Simulation summary

PtNiSTe (R3m, #160) / vdW-DF-cx (remark: doubtful: it includes the strain energy of another functional's geometry) / formation energy from the elements: -0.1 eV per atom
A15 triniobium tin (Pm3̄n, #223) / PET-OMAD-S (machine-learned potential) / formation energy from the elements: -0.2 eV per atom [experiment: NbSn0.3333 (alloy, Pm-3n): formation enthalpy = -21.59 kJ/mol (298 K, Knudsen effusion mass spectrometry at high temperature)]
Ga₂NAs (Cm, #8) / DFT (PBEsol) / formation energy from the elements: -0.2 eV per atom
Pb2Zn3S4Se (Imm2) / PET-OMat-S (machine-learned potential) / formation energy from the elements: -0.6 eV per atom
ordered W₀.₅Mo₀.₅SSe (P6̄m2, #187) / PET-MAD-S 1.6+D3(BJ) (machine-learned potential) / formation energy from the elements: -0.9 eV per atom
ordered As₂S₁.₅Te₁.₅ (C2/m, #12) / PET-OMat-S (machine-learned potential) (remark: doubtful: it includes the strain energy of another functional's geometry) / formation energy from the elements: 0.0 eV per atom
scandium yttrium nitride (Sc₅YN₆) (P2/m, #10) / RPBE / formation energy from the elements: -1.7 eV per atom
Ni-Cu-Sn compound Ni₄Cu₃Sn₇ (P3m1, #156) / MACE-MPA-0 (machine-learned potential) / formation energy from the elements: 0.2 eV per atom
cobalt nickel silicide (CoNi₄Si₁₀) (I4/m, #87) / rSCAN (remark: doubtful: it includes the strain energy of another functional's geometry) / formation energy from the elements: -0.4 eV per atom
hafnium tin oxide (Hf₃SnO₈) (I2₁2₁2₁, #24) / DFT (r2SCAN) / formation energy from the elements: -3.4 eV per atom
Li₄SrCS (P6̄m2, #187) / DFT (PBEsol) / formation energy from the elements: -0.2 eV per atom
indium gallium antimonide (In₂GaSb₃) (P3̄m1, #164) / DFT (PBE) / formation energy from the elements: 0.0 eV per atom
Ir3ZnN (Pm-3m) / PET-OMat-S (machine-learned potential) / formation energy from the elements: 0.5 eV per atom
ordered ZrS₀.₅SeTe₀.₅ (Cm, #8) / vdW-DF-C09 / formation energy from the elements: -1.4 eV per atom
strontium manganese zinc arsenide (Sr₂Mn₂ZnAs₃) (I4mm, #107) / DFT (PBEsol) (remark: not the ground state) / formation energy from the elements: -0.3 eV per atom
Cs2ZrF4Br2 (P4/mmm) / PET-MAD-S 1.6 (machine-learned potential) / formation energy from the elements: -2.7 eV per atom